Simulation summary

We ran MACE-MPA-0 (machine-learned potential) on TaYO$_{4}$ in I$\bar{4}$m2, No. 119 and found that its V/N is 15.2 Å³/atom. In experiments on TaYO4 (P2/c), the volume is 12.22 Å³/atom (diffraction).